DFT results

Ti5TlSe8 in C2/m by r2SCAN => Tl 6s orbital occupancy per atom 1.9, occupied Tl 6s band center relative to the Fermi level -5.93 eV, Tl 6p orbital occupancy per atom 0.9, Ti 3d orbital occupancy per atom 2.8, occupied Ti 3d band center relative to the Fermi level -2.66 eV, Se 4p orbital occupancy per atom 4.6
Pt2KSe3 in R-3m by r2SCAN + SOC => hole-band spin splitting 0.00 meV, valence-band spin-splitting coefficient α 0.00 eV Å, magnitude of the conduction-band spin splitting 0.00 meV, linear spin-splitting coefficient of the conduction band 0.00 eV Å
UK3F7 in I41/a by r2SCAN+U => cell volume per atom 17.5 A^3/atom; vs expt.: volume = 17.72 Å³/atom (diffraction)
ordered HfPtCuIn0.5Al0.5 in P-4m2 by r2SCAN => lightness (L*) 72, CIELAB a* (+ red, − green) 7, CIELAB yellow-blue coordinate b* 4, CIELAB chroma C* 8
Au2PtSc3 in P4/mmm by r2SCAN => unscreened plasma frequency 5.55 eV, r.m.s. Fermi speed 6.13 ×10⁵ m/s, interconnect figure of merit ρλ 10.3 ×10⁻¹⁶ Ω m², minimum plasma frequency 4.37 eV, maximum plasma energy ħω_p 6.06 eV, product of resistivity and electron mean free path along the most favourable axis 9.07 ×10⁻¹⁶ Ω m²
C15H14N2O in P-1 by r2SCAN+rVV10 => hydrostatic pressure coefficient of the energy gap -119 meV/GPa, computed ∂Eg/∂(ln V) 1.53 eV, computed logarithmic volume derivative of the minimum direct bandgap 1.53 eV, bulk modulus 12.8 GPa
Na4Cd2Si3O10 in C2/c by r2SCAN => hydrostatic pressure coefficient of the energy gap 27.6 meV/GPa, computed ∂Eg/∂(ln V) -2.08 eV, computed logarithmic volume derivative of the minimum direct bandgap -2.08 eV, bulk modulus 75.3 GPa
ordered Hf1.5Zr0.5Co in Fmm2 by r2SCAN => magnitude of the Co quadrupole coupling constant 22.1 MHz, highest NQR transition frequency for Co 4.73 MHz
La4BiSb2P in P2/m by r2SCAN+rVV10 => orbital-resolved DOS at EF for P 3p (eV⁻¹ per P atom) 0.035
Tl2Mg(SO4)2·6H2O in P21/c by r2SCAN => 46 component of the elastic stiffness tensor in Voigt notation 0.3 GPa
Ti2GeN in R-3m by r2SCAN => interband ε2 at 0.5 eV 79, interband ε2 at 0.75 eV 54, interband ε2 at 1 eV 32, interband ε2 at 1.25 eV 24, interband ε2 at 1.5 eV 17, interband ε2 at 2 eV 20
RhY4Te2Se in P2/m by r2SCAN+rVV10 => first-neighbor distance r(Y–Rh) 2.76 Å, first-neighbor distance r(Y–Se) 2.90 Å, first-neighbor distance r(Y–Te) 3.07 Å
TbKTeSe in R3m by r2SCAN+rVV10 shifted to the HSE06 gap => n∞ 2.42, electronic part of the relative permittivity (εel) 5.84, refractive index at 589 nm 2.65, birefringence Δn at long wavelengths 0.163, birefringence at 589 nm 0.278, direct absorption onset at α = 1 μm⁻¹ 2.95 eV
Zn10Pd2Mg in Fmmm by r2SCAN => Mg-site Vzz -0.51 ×10²¹ V/m², magnesium electric field gradient (EFG) asymmetry parameter 0.99, magnitude of the Mg quadrupole coupling constant 2.47 MHz, highest NQR transition frequency for Mg 0.656 MHz, Pd-site Vzz -8.44 ×10²¹ V/m², palladium electric field gradient (EFG) asymmetry parameter 0.02
AgRuO3 in Pmmm by r2SCAN => magnetic moment 0.00 μ_B/atom
Zn2AgRu in P4/mmm by r2SCAN => computed E_gap 0.00 eV
BaNiN in P4/mmm by r2SCAN => modulus of rigidity (G) 41.0 GPa, modulus of elasticity 106 GPa, Poisson coefficient 0.29, ρ_calc 5.97 g/cm3, bulk modulus 77.3 GPa, universal anisotropy 4.7
ZnCuMg5 in P4/mmm by r2SCAN => resistivity–mean free path product along the worst axis 11.9 ×10⁻¹⁶ Ω m²
PuCrGa2O8 in Cmmm by r2SCAN+U => Pu 6d orbital occupancy per atom 1.5, occupied Pu 6d band center relative to the valence band maximum -4.42 eV, Pu 5f orbital occupancy per atom 4.7, occupied Pu 5f band center relative to the valence band maximum -2.21 eV, O 2p orbital occupancy per atom 4.7, occupied O 2p band center relative to the valence band maximum -3.23 eV
AgKC2 in P4/mmm by r2SCAN => cell volume per atom 23.9 A^3/atom
La3Sn2O in Pnma by r2SCAN => 44 component of the elastic stiffness tensor in Voigt notation 22.6 GPa, 55 component of the elastic stiffness tensor in Voigt notation 30.9 GPa, 66 component of the elastic stiffness tensor in Voigt notation 36.5 GPa
C2H10ClFeN6O3S2 in P-1 by r2SCAN+rVV10 => first-neighbor distance r(H–Cl) 2.19 Å
NiTi3Sn2P6O24 in R3 by r2SCAN+U => Nv at room temperature 1.5e+21 cm^-3, valence-band separation Ev1 − Ev2 within the VBM spin channel 0.00 eV, energy separation between the spin-up and spin-down valence-band maxima 0.04 eV
C8H2Ni2O6 in R-3 by r2SCAN+rVV10 => mh (∥ ab) 36 mₑ
InZn4Sr5 in P4/mmm by r2SCAN => reflectance trough wavelength 740 nm, dip reflectance 59 %
Zn5TaTi6 in Immm by r2SCAN => orbital-resolved DOS at EF for Ti 3d (eV⁻¹ per Ti atom) 1.12, orbital-resolved DOS at EF for Ta 5d (eV⁻¹ per Ta atom) 0.57, orbital-resolved DOS at EF for Zn 3d (eV⁻¹ per Zn atom) 0.019
ordered Cs2Cd0.5Zn0.5Pb in C2/m by r2SCAN shifted to the HSE06 gap + SOC => principal index of refraction at λ = 589 nm with vibration direction 14° from c 2.56, n (λ = 589 nm, E at 15° to a) 2.94, refractive index n along [010] at λ = 589 nm 2.47
Hg2K3Cl2F5 in I4/mmm by r2SCAN => mh (∥ ab) 1.8 mₑ
Cr3AlZn2Se8 in R-3m by r2SCAN => magnetic moment 0.00 μ_B/atom
V2PuRb3O8 in P-3m1 by r2SCAN => Pu local moment 4.29 μ_B, V local moment 0.06 μ_B
Rb3ScB2O6 in P-3m1 by r2SCAN => average atomic basin volume of rubidium from Bader analysis 24.1 Å^3, average atomic basin volume of scandium from Bader analysis 8.6 Å^3, average atomic basin volume of boron from Bader analysis 1.7 Å^3, average atomic basin volume of oxygen from Bader analysis 15.7 Å^3
CuRb2Cl2F4 in I4/mmm by r2SCAN => F-site Vzz 10.2 ×10²¹ V/m², fluorine electric field gradient (EFG) asymmetry parameter 0.19